| Formula | Symmetry | System | Theory | Remark | Result | experimental value |
|---|---|---|---|---|---|---|
| Cs2MoOF5 | I4mm | - | WC | - | computed E_g 1.07 eV | - |
| tetragonal ordered Rb0.5K0.5CdAs | P4mm, No. 99 | - | WC | - | enthalpy of formation -0.48 eV per atom | - |
| MnSb2 | I4/mcm | - | HSEsol | - | DOS within ~0.2 eV of E_F 0.362 states/eV per atom; largest on-site spin moment 4.238 μB | MnSb2 (Pnnm): ordered moment = 2.7 μB (for Mn, 4 K, powder neutron diffraction) |
| tetragonal CuPtW | P4/nmm, No. 129 | biaxially strained by -1% in the (110) plane | HISS+SOC | - | computed E_g 0.00 eV | - |
| trigonal RhLiS2 | P-3m1, No. 164 | - | WC | - | electron band mass 0.59 mₑ | - |
| rhombohedral BeK2Cs2As2 | R-3m, No. 166 | - | LDA+SOC | - | volume 35.5 Å³ per atom | - |
| trigonal La2CN2O2 | P-3m1, No. 164 | - | TM | - | volume 16.5 Å³ per atom | - |
| K2GeCl6 | I4/m | - | TM | - | enthalpy of formation -1.54 eV per atom | - |
| tetragonal Pd2ScLa | P4/mmm, No. 123 | - | BEEF-vdW | - | enthalpy of formation -0.79 eV per atom | - |
| tetragonal GaLa3 | I4/mmm, No. 139 | - | DFT-r2SCAN | - | ρλ product along [001] 11.06 10⁻¹⁶ Ω m² | - |
| tetragonal SnHgCuNaSe4 | I-4, No. 82 | +2.4% (110) biaxial strain, out-of-plane dimension fixed | SevenNet-0 (machine-learned potential) | without LO-TO splitting | highest phonon wavenumber at q = 0 (without LO–TO splitting) 186 cm⁻¹ | - |
| cubic CuRuMgSi | F-43m, No. 216 | - | SCAN | - | DOS within ~0.2 eV of E_F 0.392 states/eV per atom; avg. Fermi velocity v_F 6.975 10⁵ m/s | - |
| orthorhombic AlWS4 | Cmmm, No. 65 | - | optPBE-vdW | - | volume 19.5 Å³ per atom | - |
| hexagonal Ca3BSbO3 | P63/mmc, No. 194 | - | DFT-r2SCAN | - | crystallographic density D_x 3.427 g/cm^3; average nearest-neighbor distance 1.998 Å; unit-cell parameter a 5.132 Å; cell length c 12.78 Å; avg. 1NN shell distance (Ca site) 2.464 Å | - |
| trigonal AgLaSeS | P3m1, No. 156 | - | AM05 | - | enthalpy of formation -1.28 eV per atom | - |
| hexagonal Hg3Pt2Sr | P6/mmm, No. 191 | under +3.38% shear between [0001] and [11-20] | BLYP | - | DOS within ~0.2 eV of E_F 0.411 states/eV per atom; strain-induced change in total energy 1.651 meV atom⁻¹; shear stress σ_s 0.597 GPa | - |
| orthorhombic GaTi3B | Cmcm, No. 63 | - | DFT-r2SCAN | - | enthalpy of formation -0.52 eV per atom | - |
| tetragonal TaLaN2Te | P4mm, No. 99 | - | DFT-r2SCAN | - | lowest Γ-point phonon frequency excluding acoustic modes (imaginary reported as negative) -28.38 cm⁻¹ | - |
| ZrS2 | R-3m | at 0.5 GPa | DFT (LDA) | - | computed E_g 0.58 eV | ZrS2 (phase not stated) at ambient pressure: band gap = 1.68 eV (single crystal, 298 K, indirect, E perpendicular to c, optical transmission) |
| tetragonal TlRb4Br5 | I4, No. 79 | - | DFT-PBEsol | - | isotropic shear modulus μ (Hill approximation) 7.00 GPa; Young's modulus E in the Hill approximation 18.19 GPa; C11 31.88 GPa; C12 8.94 GPa; C13 4.60 GPa; C33 36.26 GPa | - |
| tetragonal CoCu2Ba2O2S2 | I4/mmm, No. 139 | at p = 12 GPa | DFT-r2SCAN | without LO-TO splitting | highest phonon wavenumber at q = 0 (without LO–TO splitting) 588 cm⁻¹ | - |
| rhombohedral ordered Ga0.5Al0.5P0.75As0.25 | R3m, No. 160 | - | DFT-r2SCAN | - | computed E_g^dir 1.919 eV | - |
| PbZn3TeSe3 | Pm | - | DFT-PBEsol | - | computed E_g 0.92 eV | - |
| monoclinic ThAg2Rb2O4 | C2/m, No. 12 | - | DFT (LDA) | - | reciprocal of the direction-averaged inverse hole effective mass 1.613 mₑ | - |
| monoclinic Al2Ga3InSb6 | Cm, No. 8 | - | DFT-HSE06 | doubtful: it includes the strain energy of another functional's geometry | mixing enthalpy with respect to Cm Ga2AlSb3 and Cm In2AlSb3 6.154 meV atom⁻¹ | - |
| hexagonal TaCr5 | P6/mmm, No. 191 | - | DFT-HSE06 | - | enthalpy of formation 1.17 eV per atom | - |
| triclinic ordered PtI0.5Br1.5 | P1, No. 1 | - | r2SCAN+SOC | doubtful: it includes the strain energy of another functional's geometry | enthalpy of formation -0.38 eV per atom | - |
| PbZn3S4 | P-43m | - | AM05+U | - | lowest Γ-point phonon frequency excluding acoustic modes (imaginary reported as negative) 57.54 cm⁻¹ | - |
| trigonal Tl2CsI3 | P-3m1, No. 164 | in the CsK2I3 lattice | PBEsol0 | - | lowest Γ-point phonon frequency excluding acoustic modes (imaginary reported as negative) 26.92 cm⁻¹ | - |
| Ta3Mn | P4/mmm | - | DFT-HSE06 | - | computed E_g 0.00 eV | - |
| NbRh3 | Pm-3m | -2% biaxial strain in the (111) plane | PET-OMat-S (machine-learned potential) | - | volume 14.4 Å³ per atom | unstrained NbRh3 (Pm-3m): volume = 14.43 Å³/atom (diffraction) |
| orthorhombic Cr2NbC2N | Amm2, No. 38 | in the NbW2C2N lattice | DFT-r2SCAN | - | lowest Γ-point phonon frequency excluding acoustic modes (imaginary reported as negative) 160.1 cm⁻¹ | - |